Simulation summary

HSEsol gives tetragonal Li$_{2}$ZnSiSe$_{4}$ in I$\bar{4}$ an enthalpy of formation of -0.98 eV per atom.
r²SCAN predicts that ThSiO4 in I41/a has an enthalpy of formation of -3.58 eV per atom. When ThSiO4 (I41/amd) is measured, the formation enthalpy is -2144 kJ/mol (powder, 298 K, oxide melt solution calorimetry).